First-principles data

Na2HPO4 (P21), +1% uniaxial strain along [010] by r²SCAN => a-axis lattice constant 5.348 Å, lattice parameter b 6.883 Å, c-axis length 5.421 Å, mass per unit volume 2.630 g/cm^3, average nearest-neighbour interatomic distance 1.590 Å, minimum first-shell coordination distance d_min of Na 2.275 Å [lab value: unstrained Na2HPO4 (nahpolite, P21/m): density 2.58 g/cm³]
Mn5Ta3Er2B5 (Pmmn, no. 59) by GGA-PBE => a-axis lattice constant 3.140 Å, lattice parameter b 18.29 Å, c-axis length 6.304 Å
ZnSnGe2N4 (Cm, no. 8) by r²SCAN => a-axis lattice constant 8.994 Å, lattice parameter b 5.617 Å, c-axis length 5.132 Å, mass per unit volume 5.928 g/cm^3, average nearest-neighbour interatomic distance 1.900 Å, angle between the a and c axes of the conventional cell 123.6 °
LiPS3 (C2/m, no. 12), +1% [010] uniaxial strain by GGA-PBE => a-axis lattice constant 11.29 Å, lattice parameter b 7.240 Å, c-axis length 6.685 Å, mass per unit volume 2.018 g/cm^3, average nearest-neighbour interatomic distance 2.149 Å, minimum first-shell coordination distance d_min of P 1.997 Å [lab value: LiPS3 (C2/m): a = 11.116, b = 7.007, c = 6.525 Å (powder diffraction, on the paper's own axes)]